HSE06@PBE gives ordered W$_{0.25}$Mo$_{0.75}$O$_{3}$ (space group Pm) (+1.5% uniaxial strain along [100], other dimensions held) a calculated smallest direct gap of 4.212 eV.
r2SCAN meta-GGA predicts that Ba2F3Cl (space group R3m) has a calculated smallest direct gap of 6.658 eV.
HSE06@PBE predicts that ordered Ge$_{0.5}$Si$_{0.5}$O$_{2}$ (space group Cmmm) has a calculated smallest direct gap of 4.626 eV.
HSE06 hybrid DFT predicts that ordered CuIn$_{0.5}$Ga$_{0.5}$O$_{2}$ (space group P$\bar{3}$m1) (+3.38% shear strain between [1-100] and [0001]) has a calculated smallest direct gap of 3.012 eV.
GW (G0W0 from PBE) gives KLiTe (space group P4/nmm) (+3% biaxial strain in the (001) plane, other dimensions held) a calculated smallest direct gap of 3.739 eV.
HSE06@PBE predicts that calcium cyanamide (CaCN$_{2}$) (space group R$\bar{3}$m) has a calculated smallest direct gap of 5.591 eV.
HSE06@PBE gives cubic perovskite lanthanum gallate a calculated smallest direct gap of 5.279 eV. Experiment gives LaGaO3 (orthorhombic perovskite, Pnma) a band gap of 4.4 eV.
PBE0@PBE gives SrMgTe4 (space group P21/c) a calculated smallest direct gap of 2.800 eV.
r2SCAN meta-GGA gives MgZn2Se3 (space group Imm2) (+3% uniaxial strain along [001]) a calculated smallest direct gap of 2.214 eV.
HSE06@PBE predicts that In2GaAlO6 (space group Cm) has a calculated smallest direct gap of 3.276 eV.
HSE06 hybrid DFT predicts that Sr2TiSnO6 (space group I4/m) (+2% uniaxial strain along [001]) has a calculated smallest direct gap of 4.325 eV.
HSE06@PBE gives LiLaMo$_{2}$O$_{8}$ (space group I$\bar{4}$) (at 8 GPa) a calculated smallest direct gap of 5.231 eV.
GGA-PBEsol gives ordered Ga$_{0.25}$Al$_{0.75}$N (space group P$\bar{4}$3m) a calculated smallest direct gap of 3.260 eV. In the lab, Ga0.25Al0.75N (alloy, wurtzite, P63mc) shows a band gap of 5.25 eV (film, 300 K, deep-UV photoluminescence).
GGA-PBE predicts that WZ aluminum arsenide has a calculated smallest direct gap of 1.773 eV. Experiment gives AlAs (F-43m) a smallest direct gap of 2.9 eV (300 K).
RPBE predicts that hafnium germanate (HfGeO$_{4}$) (space group Cmmm) has a calculated smallest direct gap of 1.823 eV.
GFN1-xTB (tight binding) gives wurtzite SiGe (space group P63mc) a calculated smallest direct gap of 1.048 eV.
DFT-LDA predicts that WGeSiO$_{6}$ (space group P2) (-2% biaxial strain in the (001) plane) has a calculated smallest direct gap of 0.642 eV.
GGA-PBEsol gives chalcopyrite silver aluminum sulfide (space group I$\bar{4}$2d) a calculated smallest direct gap of 1.832 eV. Experiment gives it a band gap of 3.13 eV (single crystal, room-temperature gap).
PBE0@PBE predicts that a sheet of ZrSe2 has a calculated smallest direct gap of 2.771 eV.
WC predicts that Sc$_{2}$AlY$_{3}$N$_{6}$ (space group P2/m) has a calculated smallest direct gap of 0.174 eV.
GGA-PBEsol predicts that cubic hafnium pyrovanadate (space group Pa$\bar{3}$) (+0.8% biaxial strain in the (111) plane) has a calculated smallest direct gap of 2.608 eV.
GW (G0W0 from PBE) gives Cu2O (space group Pn-3m) a calculated smallest direct gap of 1.211 eV. Experimentally, it has a band gap of 2.17 eV.
HSE03 predicts that ordered CuIn$_{0.5}$Al$_{0.5}$O$_{2}$ (space group P$\bar{3}$m1) (-1.6% biaxial strain in the (0001) plane) has a calculated smallest direct gap of 3.037 eV.
HSE06@PBE predicts that monoclinic InGaAl4N6 (space group Cm) (biaxially strained by -3% in the (010) plane) has a calculated smallest direct gap of 3.666 eV.